C15 ZrFe2 (Fd-3m, cubic)
functional: DFT (PBEsol)
shear modulus (isotropic average): 73.4 GPa
E (polycrystalline average): 193 GPa
isotropic Poisson's ratio: 0.317
elastic stiffness coefficient c11: 252 GPa
elastic stiffness coefficient c12: 138 GPa
elastic stiffness coefficient c13: 138 GPa
observed: shear modulus 73.9 GPa (polycrystal, sound velocities), Young's modulus 186 GPa (polycrystal, sound velocities), Poisson's ratio 0.26 (polycrystal, derived from the sound-velocity E and G of Okada et al.)